Simulation summary

Al3PAs2 (P3m1) (at the lattice parameters of Al3PSb2) was studied in HSE06 hybrid DFT, where its computed direct gap Eg,dir equals 1.721 eV.
Within DD-PBE0, Zn5MgS4Se2 (P3m1) (biaxially strained by -1% in the (0001) plane) is found to have a computed direct gap Eg,dir of 2.971 eV.
ferruccite (NaBF4) (Cmcm) was studied in PBE0, where its computed direct gap Eg,dir equals 11.27 eV.
Within TASK, Ra3SrO4 (Cmmm) is found to have a computed direct gap Eg,dir of 3.269 eV.
Within GFN1-xTB (tight binding), SnGeSi6 (Pmm2) (under an applied pressure of 3 GPa) (remark: doubtful: the gap is so narrow that the bands may be crossed or inverted) is found to have a computed direct gap Eg,dir of 0.189 eV.
Within HSE06 hybrid DFT, LiO (C2/m) (-1.2% [010] uniaxial strain) is found to have a computed direct gap Eg,dir of 5.074 eV. When unstrained LiO (P63/mmc) is measured, the optical gap is 3.0 eV (powder, 295 K, UV/Vis diffuse reflectance).
t-VLaO4 was studied in HSE06 hybrid DFT, where its computed direct gap Eg,dir equals 4.679 eV.
Within HSE06 hybrid DFT, GaCdSbSe (R3m) ((0001)-plane biaxial strain: -3%, cell clamped out of plane) is found to have a computed direct gap Eg,dir of 0.995 eV, a strain energy Es of 22.65 meV per atom and a half-trace of the in-plane stress tensor (compression negative) of -4.226 GPa.
monoclinic NbAlO4 (+1.5% [010] uniaxial strain) was studied in PBE0+SOC, where its computed direct gap Eg,dir equals 6.077 eV.
Within DFT (PBEsol), ZnSbInS4 (Imma) is found to have a computed direct gap Eg,dir of 1.393 eV.
Within DFT-LDA, PtSr2O4 (Cmmm) is found to have a computed direct gap Eg,dir of 0.978 eV.
SnPbSi2Se6 (P312) was studied in HLE17, where its computed direct gap Eg,dir equals 0.886 eV.